formula, space group, system, theory, result, measured
Ga₂MoO₆, P4₂/mnm, -, DFT-PBE, volume 10.7 Å³/atom, -
Zn4TeSeS2, Cm, -, MS2, formation energy per atom -0.62 eV/atom, -
C₄Si₃Ta, P3m1, -, GFN1-xTB (tight binding), volume 11.9 Å³/atom, -
magnesium metasilicate, Cm, at 2.5 GPa, DFT-PBEsol, volume 9.6 Å³/atom, MgSiO3 (Pbca) at ambient pressure: volume 10.42 Å³/atom (diffraction)
LiICl2, R-3m, -, SCAN, calculated minimum direct energy gap 2.238 eV, -
Ge₂N₄Si, I-42d, +1.5% uniaxial strain along [100], DFT-PBE, volume 11.0 Å³/atom, -
Br₂In₂P₂Zn, R3m, -, DFT (LDA), formation energy per atom -0.30 eV/atom, -
ordered PtPdGe₀.₅Si₁.₅, Pm, -, DFT-r2SCAN, minimum distance from Pd to its nearest neighbors 2.431 angstrom; distance from Pd to its farthest first-shell neighbor 2.986 angstrom, -
HgSSnTe, R3m, -, WC, calculated bandgap energy 0.00 eV, -
ordered KCl₀.₅I₀.₅, P4/mmm, at 1 GPa, DFT-r2SCAN, calculated minimum direct energy gap 4.425 eV, -
ordered PtGe₀.₂₅Si₀.₇₅, Pm, "+1% biaxial strain in the (010) plane, other dimensions held", DFT-PBEsol, electronic density of states near the Fermi level (within about 0.2 eV) 0.240 states/eV per atom; ΔE vs. the undeformed cell 3.621 meV atom⁻¹; average of the two in-plane principal stresses (tension taken as positive) 3.770 GPa, -
ordered Sc₀.₂Ga₀.₄Al₀.₄N, P1, -, DFT-PBEsol, calculated bandgap energy 1.84 eV, -